* LaIr2 [Fd-3m]: revPBE enthalpy of formation -0.70 eV/atom
* CsGdCdSe3 [Cmcm]: AM05 unit cell dimension a 4.285 angstrom, lattice constant b 16.155 angstrom, lattice constant c 11.104 angstrom [lab value: a = 4.278, b = 15.832, c = 11.155 Å (153 K, diffraction, on the paper's own axes)]
* AgBiP2S6 [P-1]: B3LYP (remark: it relaxed far from the starting structure) calculated min. direct gap 2.66 eV [lab value: band gap = 1.7 eV (powder, 295 K, diffuse reflectance)]
* RbAg2SbS4 [P3_221]: r²SCANh calculated band-gap energy 1.75 eV